Calculated properties

Within DFT-PBE, InCo4AgS8 (F-43m) (under 4 GPa) is found to have a lattice parameter a of 9.730 Å, a mass per unit volume of 5.155 g/cm^3, a nearest-neighbor distance averaged over all atoms of 2.275 Å and a ⟨d⟩ from the Ag site to its 4 NNs of 2.436 Å. HfSiC2 (R3m) (under 9 GPa) was studied in DFT-PBE, where its lattice parameter a equals 3.256 Å, its cell length c equals 16.61 Å, its mass per unit volume equals 7.533 g/cm^3, its nearest-neighbor distance averaged over all atoms equals 1.947 Å, its d_min(Si–first shell) equals 1.869 Å and its d_max from Si to its first coordination shell equals 1.962 Å. CrZn2As2O9 (P1) was studied in PBE+U, where its lattice parameter a equals 8.109 Å, its lattice constant b equals 8.115 Å and its cell length c equals 8.140 Å. PbCdTe2 (P3m1) (at 0.5 GPa) was studied in DFT (LDA), where its lattice parameter a equals 4.475 Å, its cell length c equals 8.557 Å, its mass per unit volume equals 6.433 g/cm^3, its nearest-neighbor distance averaged over all atoms equals 2.822 Å, its d_min(Te–first shell) equals 2.738 Å and its d_max from Te to its first coordination shell equals 3.006 Å. Within DFT-PBEsol, perovskite NiKF3 (Pm-3m) is found to have a lattice parameter a of 3.976 Å, a mass per unit volume of 4.089 g/cm^3 and a nearest-neighbor distance averaged over all atoms of 2.153 Å. Measurements on it find a = 4.01 Å and a density of 3.99 g/cm³ (perovskite). Within DFT-PBEsol, costibite CoSbS ((100) in-plane biaxial strain of -1%) is found to have a lattice parameter a of 3.611 Å, a lattice constant b of 4.739 Å, a cell length c of 5.697 Å, a mass per unit volume of 7.247 g/cm^3, a nearest-neighbor distance averaged over all atoms of 2.298 Å and a d_min(Sb–first shell) of 2.438 Å. As measured, CoSbS (Pmn21) has a = 3.608, b = 4.873, c = 5.852 Å (diffraction, on the paper's own axes). As measured, unstrained CoSbS (marcasite type, Pmn21) has a density of 6.87 g/cm³ (298 K, ordered, mineral costibite, X-ray density). Within DFT-r2SCAN, NiPtRu2 (P3m1) ((0001) in-plane biaxial strain of -1%) is found to have a lattice parameter a of 2.682 Å, a cell length c of 8.507 Å, a mass per unit volume of 14.29 g/cm^3, a nearest-neighbor distance averaged over all atoms of 2.568 Å, a d_min(Pt–first shell) of 2.644 Å and a d_max from Pt to its first coordination shell of 2.780 Å. WHfN2 (P-6m2) (under 4 GPa) was studied in DFT-r2SCAN, where its lattice parameter a equals 2.930 Å, its cell length c equals 5.758 Å, its mass per unit volume equals 15.14 g/cm^3, its nearest-neighbor distance averaged over all atoms equals 2.176 Å, its d_min(N–first shell) equals 2.127 Å and its d_max from N to its first coordination shell equals 2.578 Å. Within DFT-PBE, Al4Fe2Be5 (C2/m) ((001) in-plane biaxial strain of -3.6%) is found to have a lattice parameter a of 7.264 Å, a lattice constant b of 4.215 Å, a cell length c of 7.952 Å, a mass per unit volume of 3.729 g/cm^3, a nearest-neighbor distance averaged over all atoms of 2.252 Å and a d_min(Al–first shell) of 2.425 Å. Within PBE+D3(BJ), Ti2Pt3Se10 (P-3m1) is found to have a lattice parameter a of 3.676 Å, a cell length c of 26.36 Å, a mass per unit volume of 7.919 g/cm^3, a nearest-neighbor distance averaged over all atoms of 2.535 Å, a d_min(Se–first shell) of 2.501 Å and a d_max from Se to its first coordination shell of 2.592 Å. NiCo3Si8 (Cmmm) (+1.5% uniaxial strain parallel to [100]) was studied in DFT-PBE, where its lattice parameter a equals 7.698 Å, its lattice constant b equals 10.65 Å, its cell length c equals 3.797 Å, its mass per unit volume equals 4.910 g/cm^3, its nearest-neighbor distance averaged over all atoms equals 2.320 Å and its d_min(Co–first shell) equals 2.317 Å. PtHfSe4 (P2/m) was studied in r2SCAN+D3(BJ), where its lattice parameter a equals 6.066 Å, its lattice constant b equals 3.736 Å, its cell length c equals 6.186 Å, its mass per unit volume equals 8.170 g/cm^3, its nearest-neighbor distance averaged over all atoms equals 2.564 Å and its β angle of the conventional unit cell equals 91.56 deg.